[DFT-PBEsol] HfZr₃Ga₄ (Cm): B_0 = 127 GPa
[PET-OMAD-S (machine-learned potential)] lautite (CuAsS): volume per atom = 18.9 Å3/atom; vs expt.: volume = 19.35 Å³/atom (298 K, diffraction)
[DFT (r2SCAN)] GaB2NAs2 (P3m1), at 3 GPa: lowest optical-branch frequency at the BZ center (negative for an imaginary mode) = 108.8 cm-1
[DFT (r2SCAN)] ZrCuSn (P6₃mc), under biaxial strain of +0.5% in the (0001) plane: electronic DOS in a window of about ±0.2 eV centered on the Fermi energy = 0.336 states/eV per atom, strain energy E_s = 0.627 meV per atom, mean in-plane stress σ_∥ (positive = tensile) = 1.160 GPa